Calculated properties

CdHg3S4 (space group P-43m)
functional: DFT (PBEsol)
average volume per atom: 25.4 A^3/atom

SnSi3 (space group P-4m2)
functional: PET-OMAD-S (machine-learned potential)
average volume per atom: 23.2 A^3/atom

lanthanum aluminum germanide (space group P4/nmm)
functional: WC
average volume per atom: 22.5 A^3/atom
observed: LaAlGe (I41md): volume = 23.23 Å³/atom (diffraction)

calcium carbide (space group I4/mmm)
functional: SCAN
average volume per atom: 15.8 A^3/atom
observed: CaC2 (P-1): volume = 16.32 Å³/atom (diffraction)

calcium disilicide (space group I4_1/amd)
functional: vdW-DF-C09
average volume per atom: 20.3 A^3/atom
observed: CaSi2 (P-3m1): volume = 22.25 Å³/atom (diffraction)

Hf2TiC2N (space group P-3m1)
functional: DFT (PBE)
average volume per atom: 11.6 A^3/atom

copper
functional: DFT-LDA
average volume per atom: 10.9 A^3/atom
observed: volume = 11.83 Å³/atom (diffraction)

In3GaP4 (space group P-43m)
functional: DFT-LDA
average volume per atom: 23.4 A^3/atom

rock-salt CdTe (space group Fm-3m)
functional: AM05
average volume per atom: 27.2 A^3/atom
observed: CdTe (F-43m): volume = 34.01 Å³/atom (diffraction)

NbAl (space group I4_1/amd)
functional: DFT (PBEsol)
average volume per atom: 16.5 A^3/atom

VNbN2 (space group P-6m2)
functional: PET-OMat-S (machine-learned potential)
average volume per atom: 9.9 A^3/atom

iridium, at 5 GPa
functional: r2SCAN meta-GGA
average volume per atom: 14.0 A^3/atom
observed: Ir (Fm-3m) at ambient pressure: volume = 14.15 Å³/atom (diffraction)

niobium phosphide (space group I4_1md), at 3 GPa
functional: DFT-LDA
average volume per atom: 15.1 A^3/atom

nickel disilicide (space group Fm-3m), at 2 GPa
functional: GFN1-xTB (tight binding)
average volume per atom: 14.7 A^3/atom
observed: NiSi2 (Fm-3m) at ambient pressure: volume = 13.17 Å³/atom (diffraction)

palladium diantimonide (space group Pa-3)
functional: DFT (PBE)
average volume per atom: 23.5 A^3/atom
observed: volume = 22.45 Å³/atom (diffraction)

RuMo (space group R-3m)
functional: r2SCAN meta-GGA
average volume per atom: 14.6 A^3/atom